First-principles data

MACE-MPA-0 (machine-learned potential) predicts that the Ti-Zr-Cr-Ru compound TiZrCrRu in P4mm has a B$_0$ of 143 GPa.
WC predicts that lithium antimonide (Li$_3$Sb) in Pm-3n has a volume per atom of 18 Å3/atom. In experiments on Li3Sb (Fm-3m), the volume is 17.75 Å³/atom (diffraction).
DFT-r2SCAN gives lithium oxide (LiO$_8$) in F222 a density of electronic states g(E) within roughly 0.2 eV on either side of the Fermi level of 0.286 states/eV per atom.
DFT-PBEsol gives the Ta-Au compound Ta$_2$Au in Fmmm a density of electronic states g(E) within roughly 0.4 eV on either side of the Fermi level of 0.649 states/eV per atom.